We ran WC on KLiS (P4/nmm) and found that its cell volume per atom is 21.2 Å3/atom.
When TiAl (I41/amd) is calculated with rev-vdW-DF2, the cell volume per atom is 16.3 Å3/atom.
Measurements on Mg0.5Zn0.5O (alloy, P63mc) find a band gap of 4.5 eV (film). When ordered Mg0.5Zn0.5O (P4/mmm) (+4.5% shear strain between [001] and [100]) is calculated with HSE06@PBE, the computed direct band gap is 4.400 eV.
When Na2LiRh3O6 (C2/m) is calculated with DFT (PBEsol), the B0 is 129 GPa.
We ran DFT (PBEsol) on HfBe7 (P-6m2) (remark: doubtful: the cell and its end members may not have kept one structure) and found that its enthalpy of mixing ΔH_mix with respect to pure P63/mmc beryllium and P63/mmc hafnium is 282.3 meV per atom.
We ran WC on AlB2-type zirconium diboride (P6/mmm) (at 10 GPa) and found that its DOS within ~0.2 eV of EF is 0.100 states/eV per atom.
When PdPt3 (Pm-3m) is calculated with EAM (force field), the GH is 64.08 GPa, the modulus of elasticity (Hill average) is 178.8 GPa, the frequency of the highest optical mode at Γ in the computed cell is 182.5 cm⁻¹, the enthalpy of mixing ΔH_mix with respect to pure Fm-3m palladium and Fm-3m platinum is 2.102 meV per atom, the isotropic Poisson ratio (VRH) is 0.395 and the longitudinal sound velocity vl (polycrystalline) is 4.378 km/s.
When rock-salt TiC (Fm-3m) (-0.5% uniaxial strain along [111]) is calculated with DFT (PBE), the DOS within ~0.2 eV of EF is 0.151 states/eV per atom, the mean carrier speed at the Fermi energy is 5.588 10⁵ m/s, the isotropically averaged Drude plasma energy is 3.592 eV, the ab-plane unscreened plasma frequency is 3.554 eV, the c-axis unscreened plasma energy is 3.667 eV and the orientation-averaged ρλ product is 23.44 10⁻¹⁶ Ω m².